Calculated properties

We ran DFT (PBEsol) on Sc5SiS4 (space group I4/m) and found that its incompressibility is 102 GPa. When SnDy3Se2 (space group Immm, No. 71) is calculated with r²SCAN+rVV10, the incompressibility is 75 GPa. When NiNdSi2 (space group Cmcm, No. 63) is calculated with r2SCAN meta-GGA, the incompressibility is 122 GPa. When In2Zn5Ba3O11 (space group F-43m, No. 216) is calculated with r2SCAN meta-GGA, the incompressibility is 113 GPa. When ZnCuS2 (space group I-42d, No. 122) is calculated with r2SCAN meta-GGA, the incompressibility is 83 GPa. When AlGa2AsTe3 (space group Cc, No. 9) is calculated with r²SCAN+rVV10, the incompressibility is 41 GPa. When V3LaSr3O10 (space group P4/mmm, No. 123) is calculated with r2SCAN meta-GGA, the incompressibility is 172 GPa. When Cd2GeO4 (space group R-3, No. 148) is calculated with r2SCAN meta-GGA, the incompressibility is 40 GPa. When FeMg14CaSi8O32 (space group P-1, No. 2) is calculated with r²SCAN+U, the incompressibility is 130 GPa. When zeta′-SnAu5 is calculated with r2SCAN meta-GGA, the incompressibility is 130 GPa. When ZrErN2 (space group R-3m, No. 166) is calculated with r2SCAN meta-GGA, the incompressibility is 225 GPa. We ran r2SCAN meta-GGA on Hf4N5 (space group C2/m, No. 12) and found that its incompressibility is 230 GPa. We ran r2SCAN meta-GGA on NdKO2 (space group R-3m, No. 166) and found that its incompressibility is 78 GPa. We ran r²SCAN+rVV10 on Nb3B2 (space group P4/mbm) and found that its incompressibility is 249 GPa. We ran r²SCAN+rVV10 on antiperovskite SnYb3O and found that its incompressibility is 73 GPa. When zircon-type ScVO4 (space group I41/amd) is calculated with r²SCAN+U, the incompressibility is 165 GPa. In the lab, it shows a bulk modulus of 178 GPa (zircon, 300 K, high-pressure powder XRD).